* Sc$_{3}$Ru$_{2}$Au in P4/mmm, No. 123: HSE06 formation energy -0.9 eV per atom
* ordered MgSiP$_{0.5}$Sb$_{0.5}$As in C2, No. 5, ε$_{biax}$ = -3% in the (001) plane: r2SCAN lowest optical phonon at the zone centre (negative if imaginary) 73.77 cm⁻¹
* H$_{2}$HgF$_{4}$ in C2/m, No. 12, P = 1.5 GPa: HSE06+D3 (remark: doubtful: two programs disagree under rVV10) lattice constant b 4.341 Å, lattice constant c 3.742 Å, shortest distance from Hg to its first shell of neighbours 2.168 Å, longest distance from Hg to its first shell of neighbours 2.168 Å, change in volume -6.131 %
* AgAlSTe in I2$_{1}$2$_{1}$2$_{1}$, No. 24: LDA mean electron effective mass 0.17 electron masses
* Ca$_{3}$Zn$_{2}$Ga in P4/mmm, No. 123, ε$_{biax}$ = -1% in the (100) plane: PBEsol lowest optical phonon at the zone centre (negative if imaginary) 87.07 cm⁻¹
* SrZnCu$_{2}$As$_{2}$ in P$\bar{3}$m1, No. 164: r2SCAN volume 18 Å³ per atom
* PtAg$_{3}$ in Pm$\bar{3}$m, No. 221, ε$_{biax}$ = +2% in the (111) plane: HSE12s (remark: doubtful) mean Fermi velocity 11.76 10⁵ m/s
* Y2Mn2Ga in Cmmm: r2SCAN+rVV10 volume 19 Å³ per atom
* BaCdOSe in P6$_{3}$mc, No. 186, ε$_{biax}$ = +0.75% in the (0001) plane: SevenNet-0 (machine-learned potential) energy relative to the unstrained cell 0.692 meV/atom, mean in-plane stress, positive in tension 0.554 GPa
* MgSc$_{4}$C$_{2}$S in P$\bar{6}$m2, No. 187: vdW-DF-cx density of states within about 0.2 eV of the Fermi level 0.550 states/eV per atom
* MoNi in P4/mmm, No. 123, in the unit cell of MoIr: PBEsol density of states within about 0.2 eV of the Fermi level 1.275 states/eV per atom, mean Fermi velocity 3.337 10⁵ m/s, largest spin moment on one atom 0.000 μB, Drude plasma energy (mean over directions) 5.988 eV, Drude plasma energy (in the basal plane) 6.392 eV, Drude plasma energy (along c) 5.083 eV
* Tl5Cl2Br3 in C2/m: PBEsol formation energy -0.9 eV per atom
* Sn3Te2Se in P-3m1: r2SCAN (remark: without LO-TO splitting) highest zone-center phonon frequency 141 cm⁻¹
* Au$_{3}$Ga$_{3}$S$_{3}$Te$_{2}$Se in P31m, No. 157: r2SCAN (remark: doubtful: it includes the strain energy of another functional's geometry) formation energy -0.3 eV per atom
* Na3BiS4 in I-43m: PBEsol bulk modulus 24 GPa
* CuAgZnSiSTe$_{3}$ in P1, No. 1, ε$_{biax}$ = +1.6% in the (001) plane: PBEsol lowest optical phonon at the zone centre (negative if imaginary) 41.63 cm⁻¹
* CaPtSe$_{6}$ in P$\bar{1}$, No. 2: PBEsol density 5.414 g/cm³, mean distance to the nearest neighbour 2.470 Å, lattice constant a 5.307 Å, lattice constant b 5.652 Å, lattice constant c 7.380 Å, mean distance from the Ca site to its 8 nearest neighbours 3.078 Å
* Nb5MoCN5 in P3m1: PBEsol formation energy -1.0 eV per atom
* SiO$_{2}$ (silica) in Ibam, No. 72, ε$_{biax}$ = -3.6% in the (010) plane: HISS calculated smallest direct gap 8.909 eV [experimental value: unstrained SiO2 (P42/mnm): optical gap 8.75 eV (single crystal, 290 K, optical absorption threshold)]
* WZrTa$_{2}$Ge$_{2}$ in I4mm, No. 107, in the unit cell of HfZrTa$_{2}$Ge$_{2}$: WC density of states within about 0.2 eV of the Fermi level 0.625 states/eV per atom
* GeSi$_{4}$C in Imm2, No. 44, in the unit cell of SnSi$_{4}$C: PET-OMat-S (machine-learned potential) lowest optical phonon at the zone centre (negative if imaginary) 124.7 cm⁻¹
* MgY$_{3}$N in Pm$\bar{3}$m, No. 221, ε$_{biax}$ = -3% in the (001) plane: HSE06 (remark: doubtful: the average over energy may be far from the value at the Fermi level itself, and can even change the other way) density of states within about 0.2 eV of the Fermi level 0.763 states/eV per atom
* CaBi$_{2}$O$_{6}$ in P$\bar{3}$1m, No. 162, ε$_{biax}$ = -1% in the (0001) plane: PBEsol (remark: without LO-TO splitting) highest zone-center phonon frequency 567 cm⁻¹
* InGa$_{5}$P$_{3}$Bi$_{3}$ in P3m1, No. 156: MACE-MPA-0 (machine-learned potential) lowest optical phonon at the zone centre (negative if imaginary) 19.52 cm⁻¹